Computed values

## Tl2CdGeS4 in I-42m
TM results
theoretical smallest direct gap: 0.962 eV

## sodium niobium oxide (NaNbO3) in P4mm
DFT (LDA) results
theoretical smallest direct gap: 2.623 eV
experimental value: NaNbO3 (Pbcm): smallest direct gap = 4.45 eV (295 K, spectroscopic ellipsometry)

## stannic oxide (SnO2) in Fd-3m, -1.2% uniaxial strain along [110]
DFT-HSE06 results
theoretical smallest direct gap: 3.706 eV
energy relative to the unstrained cell: 1.205 meV/atom
uniaxial stress, positive in tension: -1.961 GPa
experimental value: unstrained SnO2 (tetragonal, P42/mnm): band gap = 3.6 eV

## Ca2Zr3O8 in C2/m
DFT-HSE06 results
theoretical smallest direct gap: 5.548 eV

## Sr5Bi2OTe in P4/mmm, on the lattice of Sr5Bi2OSe
DFT-HSE06 results
theoretical smallest direct gap: 1.343 eV
shear modulus (Hill average): 26.33 GPa
Young's modulus (Hill average): 66.12 GPa
elastic constant C11: 87.51 GPa
elastic constant C12: 24.75 GPa
elastic constant C13: 22.97 GPa

## chalcopyrite copper gallium selenide in I-42d, +1.2% shear strain between [110] and [001]
DFT-HSE06 results
theoretical smallest direct gap: 1.375 eV
energy relative to the unstrained cell: 0.416 meV/atom
shear stress: 0.505 GPa
experimental value: unstrained CuGaSe2 (chalcopyrite, I-42d): band gap = 1.7 eV (298 K)

## MgIn2SnO6 in P-3m1
HSE06+D3 results
theoretical smallest direct gap: 1.533 eV
median energy of the optical transitions: 9.641 eV

## BaCu2O2 in I41/amd
B3PW91 results
theoretical smallest direct gap: 3.050 eV

## In2Te2S3 in C2/m
PBEsol+D3 results
remark: doubtful: it relaxed to a cell whose proportions differ from the given one's by over 8%
theoretical smallest direct gap: 0.700 eV

## C8H6Se2 in P21/c, at 3 GPa
MGGAC results
theoretical smallest direct gap: 2.770 eV

## RbMgBiCl6 in P312, at 4.5 GPa
DFT-HSE06 results
theoretical smallest direct gap: 4.929 eV
median energy of the optical transitions: 10.33 eV

## gamma-caesium lead iodide in Pnma
DFT (LDA) results
theoretical smallest direct gap: 2.423 eV

## KCN5O2 in Cc
HSE03 results
theoretical smallest direct gap: 4.051 eV

## C7H6ClN3O4S2 in P1
rVV10 results
remark: doubtful: the cell isn't fully relaxed
theoretical smallest direct gap: 3.328 eV

## KAg3ZnC6N6 in P312
DFT-r2SCAN results
remark: doubtful: it relaxed to a cell whose proportions differ from the given one's by over 8%
theoretical smallest direct gap: 2.601 eV

## Cr2AlInSe6 in Cm, spins alternating (001) planes
DFT (LDA) results
theoretical smallest direct gap: 0.918 eV